First-principles data

compound  space group  case  theory  result  observed
C₄HfNb₃(021) surface  Cmmm  -  r²SCAN  workfunction 3.47 eV  -
O₈RbV₃(001) surface  P2₁/m  -  r²SCAN  ionization potential (IP) 6.07 eV  -
Sr2FeUO6  P21/c  -  r2SCAN+U  crystal density 6.68 g/cm^3; signed distance to the hull of all other phases (positive above) 19 meV per atom  -
SbAsS3  Pnma  Zn on As's site  the study of a defect (r2SCAN+rVV10, against HSE06's band edges)  defect formation energy for a midgap Fermi level, minimized over the allowed atomic chemical potentials 0.10 eV  -
AgLaSi₂  Cmcm  -  r²SCAN  ΔEf -0.58 eV per atom  -
Ba₂Nb₂O₇  Cmcm  -  HSE06  net magnetic moment μ 0.00 μB per atom  -
Ba₅Zn₆  Cmmm  -  revTPSS  net magnetic moment μ 0.00 μB per atom  -
ordered Mg₀.₂Cd₀.₈Se  I-4  -  HSE06  ΔEf -0.89 eV per atom  -
In5As3S3  Pmm2  -  r²SCAN  ε∞ (r2SCAN) 8.14  -
Ba₃Sn₂(110) surface  P4/mbm  -  r²SCAN  surface energy per unit area 0.48 J m⁻²  -
YRh2  Fd-3m  (311) surface  r²SCAN  ΔE_ads of undissociated H₂ at the r²SCAN level -0.16 eV  -
Cu₂Ga₃Hf₃  Cmcm  -  r²SCAN  ΔEf -0.47 eV per atom  -
Al₂GaN₃  Cmc2₁  -  HSE06  calculated energy gap 4.78 eV  Al2GaN3 (alloy, P63mc): band gap = 4.87 eV (film, optical transmittance and reflectance)
AlCo₂Si(110) surface  Fm-3m  -  the study of adsorption in BEEF-vdW (on RPBE's structures)  σ_BEEF-vdW(ΔE_ads(O)) 0.29 eV  -
CrSe₄U  P2₁/m  -  r2SCAN+rVV10  net magnetic moment μ 0.00 μB per atom  -
AuBa₂Zn₃  Fmmm  neutral V_Zn  r²SCAN  M_tot(with vacancy) − M_tot(pristine) 0.00 μB  -